lead disulfide [#227]; optPBE-vdW; lowest optical phonon at the zone centre (negative if imaginary): 26.74 cm⁻¹
CuHfSc4 [#123]; HSE06; density of states within about 0.2 eV of the Fermi level: 0.737 states/eV per atom
SnAgNi2 [#63]; MACE-MPA-0 (machine-learned potential); lowest optical phonon at the zone centre (negative if imaginary): 59.14 cm⁻¹
PdNbGe [#189]; r2SCAN; volume: 15.9 Å³/atom
cubic cadmium(II) sulfide [#216], +2% uniaxial strain along [001]; PBEsol; computed smallest direct gap: 0.975 eV; vs experiment: unstrained CdS (sphalerite, F-43m): band gap 2.42 eV (298 K)
CoW2Ta3 [#123]; HSE06; lowest optical phonon at the zone centre (negative if imaginary): 66.74 cm⁻¹
BiMgCaCl [#166]; GW (G0W0@HSE06); computed band gap: 2.29 eV
ZrWGeSi3 [P4mm], on the lattice of TaWGeSi3; r2SCAN; mean distance to the nearest neighbour: 2.578 Å; mean distance from the Zr site to its 10 nearest neighbours: 2.747 Å
TlLiCl2 [#63]; LDA; hole mass (harmonic mean over directions): 1.058 m_e
Al2InP2N [#44]; PET-OMAD-S (machine-learned potential); elastic Debye temperature: 443.9 K
ordered Mg0.5Zn0.5Hf0.25Zr1.75 [#107], +2% uniaxial strain along [001]; PBEsol; lowest optical phonon at the zone centre (negative if imaginary): 69.08 cm⁻¹
W3IrPt2 [P4/mmm], on the lattice of Nb3IrPt2; r2SCAN; mean distance to the nearest neighbour: 2.805 Å; mean distance from the W site to its 12 nearest neighbours: 2.833 Å
Na2Ag2TiSe4 [C222]; MACE-MPA-0 (machine-learned potential); volume: 27.0 Å³/atom
Sn4Cu2Ni [#12], +1% uniaxial strain along [001]; r2SCAN (remark: without LO-TO splitting); top optical phonon: 227 cm-1
NiSrF6 [#166]; vdW-DF2; volume: 12.9 Å³/atom; vs experiment: volume 12.02 Å³/atom (diffraction)
W2RuNi [Pmm2]; HSE06; bulk modulus: 312 GPa